Task: estimate the r2SCAN+D3(BJ) result for NbW2MoS8 (Pmm2) (+2% equibiaxial strain in (010)).
Answer: volume 18.8 Å3/atom

Task: estimate the PET-OMAD-S (machine-learned potential) result for Ba2NbPbO6 (P4/mmm) (2.5 GPa).
Answer: volume 14.9 Å3/atom

Task: estimate the DFT-PBEsol result for NbNCl (Pmn2_1).
Answer: volume 20.5 Å3/atom

Q: What does rev-vdW-DF2 give for AgMgAuSn (F-43m) (3 GPa)?
A: The volume is 18.8 Å3/atom.

Q: What does rev-vdW-DF2 give for MoSn2S6 (C2/m) (+2% uniaxial strain along [100])?
A: The volume is 21.6 Å3/atom.

Task: estimate the DFT-PBE result for GeBiGaTe4 (I-4m2).
Answer: volume 32.0 Å3/atom

Task: estimate the DFT-PBEsol result for Pb3Zr2S7 (I4/mmm).
Answer: volume 24.5 Å3/atom

Experiment gives NiO (Fm-3m) a volume of 9.11 Å³/atom (diffraction).
Task: estimate the rev-vdW-DF2 result for nickelous oxide (P4/nmm).
Answer: volume 10.4 Å3/atom

Task: estimate the DFT-PBEsol result for GaBP2 (P-4m2) (5 GPa).
Answer: volume 14.9 Å3/atom

Task: estimate the DFT-PBEsol result for Ba2NaRuO6 (Fm-3m).
Answer: volume 13.7 Å3/atom

Q: What does MEAM (force field) give for Fe3Co2Mn (P-3m1)?
A: The volume is 11.7 Å3/atom.

Task: estimate the DFT-r2SCAN result for ordered Hf0.25Zr0.75S2 (Amm2).
Answer: volume 20.7 Å3/atom